First-principles data

[DFT (PBE)] tetragonal ordered AlAs₀.₅Sb₀.₅ (space group P4̄m2), +2% (001) biaxial strain: a-axis lattice constant = 4.317 Å, lattice constant c = 5.865 Å, ρ_calc = 3.808 g/cc, mean NN distance = 2.580 Å, distance from arsenic to the closest atom in its first coordination shell = 2.548 Å, largest As–ligand distance in the first coordination shell = 2.548 Å
[DFT (r2SCAN)] rhombohedral RuAl₂B₆ (space group R3̄m), R3̄m configuration, 42% heteroatomic pairs: E_f = 0.0 eV per atom
[DFT (LDA)] monoclinic WCrO₆ (space group P2₁/m), +3% equibiaxial strain in (001), other strain components zero: computed bandgap energy = 1.1 eV
[DFT (PBE)] trigonal ordered Ga₀.₅In₀.₅Sb (space group P3m1): atomic volume = 34 A^3/atom
[PBE+D3(BJ)] rhombohedral ordered Mg₀.₅Cd₀.₅S (space group R3̄m): atomic volume = 19 A^3/atom
[DFT (PBEsol)] cubic Nb₃Sn (space group Pm3̄m), strained +1.2% in shear between [001] and [110]: density of states within about 0.2 eV of the Fermi energy = 0.997 states/eV per atom, E_strain = 0.724 meV/atom, stress in shear = 1.058 GPa
[DFT (PBEsol)] tetragonal Sr₂AlNbO₆ (space group P4/mmm): atomic volume = 12 A^3/atom
[MACE-MPA-0+D3(BJ) (machine-learned potential)] BaGeCO (space group P3m1): E_f = -0.6 eV per atom
[LAK] tetragonal Mn₆AgZnN₂ (space group P4/mmm), uniaxial [110] strain of +3%: magnetic moment per atom = 2.0 Bohr magnetons per atom
[DFT (PBE)] rhombohedral Li₂RhPtGa₄ (space group R3̄m), +1% (0001) biaxial strain: relative change in the (0001) interplanar spacing = -0.636 %
[HSE06@PBE] monoclinic HgZn₅Se₆ (space group Pm), +2% (001) biaxial strain: computed lowest direct band-gap energy E_dir = 1.558 eV
[MS2] orthorhombic CuGaCl₄ (space group Cmmm), external pressure of 6 GPa (remark: doubtful): directionally averaged hole effective mass (harmonic mean) = 2.158 m₀
[DFT (PBEsol)] cubic GaAs: Voigt-Reuss-Hill Poisson ratio ν_VRH = 0.243, Vickers hardness (empirical model) = 6.529 GPa, longitudinal acoustic velocity (polycrystalline average) = 4.902 km s⁻¹, polycrystalline shear wave velocity = 2.858 km s⁻¹, Debye temperature from elastic constants = 333.4 K; vs experiment: Poisson's ratio 0.29 (sphalerite), Vickers hardness 6.8 GPa (load 0.5 N, 295 K), longitudinal speed of sound 5.24 km/s, transverse speed of sound 3.35 km/s (300 K), Debye temperature 344 K (0 K)
[MACE-MPA-0 (machine-learned potential)] Pb3Hf2O7 (space group I4/mmm) (remark: without LO-TO splitting): highest Γ-point phonon frequency = 688 cm⁻¹
[DFT (PBE)] Ba2SnTiO6 (space group P4/mmm), +0.5% uniaxial strain along [100]: atomic volume = 14 A^3/atom
[DFT (PBE)] tetragonal LaTaO₄ (space group P4/mmm), keeping the LuTaO₄ lattice: directionally averaged hole effective mass (harmonic mean) = 1.168 m₀
[DFT (PBEsol)] orthorhombic Co₃Ni₃Cu₂ (space group Pmm2), +2% (100) biaxial strain: largest Cu–ligand distance in the first coordination shell = 2.561 Å, relative change in the (100) interplanar spacing = -1.200 %
[HSE06@PBE] MoTe2, sheet: computed lowest direct band-gap energy E_dir = 1.712 eV
[GLLB-SC] monoclinic SnSSe (space group Cc), uniaxial [010] strain of +0.8% (remark: doubtful): directionally averaged hole effective mass (harmonic mean) = 0.689 m₀
[PW91] trigonal ordered WTaS₁.₅Se₂.₅ (space group P3m1) (remark: doubtful: it includes the strain energy of another functional's geometry): E_f = -0.8 eV per atom
[RPBE] SiGeO4 (space group P21), -1.5% biaxial strain in the (001) plane: electron effective mass = 0.56 m₀
[DFT (PBE)] tetragonal RbGaF₄ (space group I4̄m2): directionally averaged hole effective mass (harmonic mean) = 4.711 m₀
[DFT (PBEsol)] HfGeTiO6 (space group Imm2) (remark: doubtful): directionally averaged hole effective mass (harmonic mean) = 0.952 m₀
[revPBE+D3(BJ)] orthorhombic SnO (space group Pmn2₁), uniaxial [001] strain of -2% (remark: doubtful: it relaxed to a cell whose proportions differ from the given one's by over 8%): atomic volume = 17 A^3/atom; vs experiment: unstrained SnO (P4/nmm): volume 18.13 Å³/atom (296 K, diffraction)